| Formula | Symmetry | Theory | Result | measured |
|---|---|---|---|---|
| SiGe$_{3}$C$_{2}$O$_{4}$ | C2, No. 5 | PBE+D3(BJ) | mean electronic relative permittivity 4.650; long-wavelength refractive index (mean over directions) 2.156 | - |
| ScIn$_{2}$GaO$_{6}$ | R3, No. 146 | DFT (PBE) | mean electronic relative permittivity 4.821; long-wavelength refractive index (mean over directions) 2.196; birefringence (extraordinary less ordinary index) -0.064 | - |
| ScInGaN$_{3}$ | P3m1, No. 156 | DFT-LDA | mean electronic relative permittivity 9.441; long-wavelength refractive index (mean over directions) 3.073 | - |
| titanium dioxide-II | Pbcn, No. 60 | DFT (PBEsol) | mean electronic relative permittivity 7.510 | TiO2 (rutile, P42/mnm): electronic permittivity = 7.3 (square of refractive index) |
| GaAl$_{5}$P$_{6}$ | Pmm2, No. 25 | DFT (PBE) | mean electronic relative permittivity 8.523; long-wavelength refractive index (mean over directions) 2.920 | - |
| ZrGeSi$_{4}$N$_{8}$ | C2/m, No. 12 | DFT (PBEsol) | mean electronic relative permittivity 6.830 | - |
| alpha-gallium nitride | - | DFT (PBE) | mean electronic relative permittivity 6.021; long-wavelength refractive index (mean over directions) 2.454 | electronic permittivity = 5.47 (wurtzite, 300 K), refractive index = 2.4 (hexagonal) |
| LaScO$_{3}$ (lanthanum scandate) | C2/m, No. 12 | DFT (PBEsol) | mean electronic relative permittivity 4.132; long-wavelength refractive index (mean over directions) 2.033 | LaScO3 (Pnma): refractive index = 2.15 (film, ellipsometry at 400 nm) |
| AlIn$_{2}$F$_{9}$ | P$\bar{3}$m1, No. 164 | DFT (PBEsol) | mean electronic relative permittivity 2.059; long-wavelength refractive index (mean over directions) 1.435; birefringence (extraordinary less ordinary index) 0.000 | - |
| ScGaY$_{2}$N$_{4}$ | Pm, No. 6 | DFT (PBEsol) | mean electronic relative permittivity 7.052; long-wavelength refractive index (mean over directions) 2.655 | - |
| Mg2SnGeO6 | R3 | DFT (PBEsol) | mean electronic relative permittivity 4.075; long-wavelength refractive index (mean over directions) 2.019; birefringence (extraordinary less ordinary index) 0.013 | - |